Crystal & Space group & System & Method & Remark & Result & expt. \\
\hline
Cd3Hg3SSe5 & P3m1 & - & Stillinger-Weber (force field) & - & lowest zone-center optical phonon frequency (negative if imaginary) 26.96 1/cm & - \\
Fe2Ni2N & Cmmm & - & DFT-PBEsol & - & density of states N(E) averaged over approximately EF ± 0.2 eV 1.036 states/eV per atom; degree of spin polarisation around EF -43.41 %; highest spin moment of any atom 2.140 Bohr magnetons & - \\
WSSe & - & 2D form, isotropic in-plane strain of +1% & DFT-PBEsol & without LO-TO splitting & maximum zone-center phonon frequency (no LO-TO splitting) 415 1/cm & - \\
GaAlO3 & R3m & +1.6% (11-20) biaxial strain & GW (G0W0@PBE) & - & calculated lowest direct band-gap energy E_dir 4.910 eV & GaAlO3 (alloy, R-3c): band gap 6.45 eV (film, XPS energy-loss onset) \\